DFT results

With PET-OMat-S (machine-learned potential), we obtain for ordered Sn0.5Ge0.5 in P6_3/mmc a volume of 25 Å³/atom.
With revPBE, we obtain for α-MoSi2 a volume of 14 Å³/atom. As measured, MoSi2 (I4/mmm) has a volume of 13.42 Å³/atom (diffraction).
With PBE, we obtain for NiSi in Pmmn a volume of 12 Å³/atom. In experiments on NiSi (Pnma), the volume is 12.10 Å³/atom (diffraction).
Calculations on ordered AlP0.5Sb0.5 in P4/mmm (under 1.5 GPa) with optB88-vdW yield a volume of 21 Å³/atom.
With PBEsol, we obtain for TaVN2 in P3m1 a volume of 11 Å³/atom.
With PBEsol, we obtain for Zr2CN in P4/mmm (+3% (100) biaxial strain) a volume of 13 Å³/atom.
Calculations on wurtzite AlN (+2% strain applied along the [11-20] axis) with MEAM (force field) yield a volume of 10 Å³/atom. Measurements on unstrained AlN (P63mc) find a volume of 10.43 Å³/atom (diffraction).
Calculations on InAlO3 in P63/mmc (+1% biaxial strain in the (0001) plane) with PET-MAD-S 1.6 (machine-learned potential) yield a volume of 11 Å³/atom.
Calculations on TaTiCo6 in P-6m2 with PBEsol yield a volume of 11 Å³/atom.
Calculations on Ge2ZrSiO6 in Pmm2 with PBEsol yield a volume of 12 Å³/atom.
Calculations on pyrochlore-type Sc2Si2O7 (under 6 GPa) with CHGNet 0.3.0 (machine-learned potential) yield a volume of 9 Å³/atom. Measurements on Sc2Si2O7 (C2/m) at ambient pressure find a volume of 11.47 Å³/atom (diffraction).
Calculations on DyMn2CoSi2 in Cmmm with PBE yield a volume of 15 Å³/atom.
With PET-OMat-S (machine-learned potential), we obtain for W4Mo3 in C2/m (+0.75% strain applied along the [001] axis) a volume of 16 Å³/atom.
With PET-OMat-S (machine-learned potential), we obtain for CoPd in Pmmn (+1.5% (010) biaxial strain) a volume of 13 Å³/atom.
With PET-OMat-S+D3(BJ) (machine-learned potential), we obtain for InGa2As3 in P3m1 a volume of 25 Å³/atom.
With PBE, we obtain for WMo3N4 in C2/m (+0.75% biaxial strain in the (001) plane) a volume of 10 Å³/atom.